Computed values

Within DFT-HSE06, BaAgTiTaO6 [F-43m] (remark: without LO-TO splitting) is found to have a highest-frequency Γ mode without LO–TO splitting of 872 cm-1.
KIO3 [R3c] was studied in DFT-r2SCAN (remark: without LO-TO splitting), where its highest-frequency Γ mode without LO–TO splitting equals 795 cm-1.
Within r2SCAN+U, NiV2O6 [C2/m] (remark: without LO-TO splitting) is found to have a highest-frequency Γ mode without LO–TO splitting of 944 cm-1.
Within r2SCANh, Hf2(CN2)F6 [Cmmm] (remark: without LO-TO splitting) is found to have a highest-frequency Γ mode without LO–TO splitting of 2276 cm-1.
Cs12Li5AuTa6O24 [Cm] was studied in r2SCANh (remark: without LO-TO splitting), where its highest-frequency Γ mode without LO–TO splitting equals 896 cm-1.
HBO2 [P21] was studied in DFT-r2SCAN (remark: without LO-TO splitting), where its highest-frequency Γ mode without LO–TO splitting equals 3184 cm-1.
Within DFT-r2SCAN, MgTiWO6 [R3] (remark: without LO-TO splitting) is found to have a highest-frequency Γ mode without LO–TO splitting of 935 cm-1.
Ra2LuTaO6 [R-3m] was studied in PBE0 (remark: without LO-TO splitting), where its highest-frequency Γ mode without LO–TO splitting equals 813 cm-1.
Al2O3 [Cm] was studied in DFT-HSE06 (remark: without LO-TO splitting), where its highest-frequency Γ mode without LO–TO splitting equals 992 cm-1. Experimentally, Al2O3 (corundum, R-3c) has a highest zone-centre phonon of 751 cm⁻¹ (ceramic, Raman backscattering).
Na3Li2Cu3Ti4O12 [P-1] was studied in r2SCAN+U (remark: without LO-TO splitting), where its highest-frequency Γ mode without LO–TO splitting equals 746 cm-1.
LaOBr [P4/nmm] was studied in DFT-r2SCAN (remark: without LO-TO splitting), where its highest-frequency Γ mode without LO–TO splitting equals 455 cm-1.
CsSn2I5 [C2/m] was studied in r2SCAN+rVV10 (remark: without LO-TO splitting), where its highest-frequency Γ mode without LO–TO splitting equals 142 cm-1.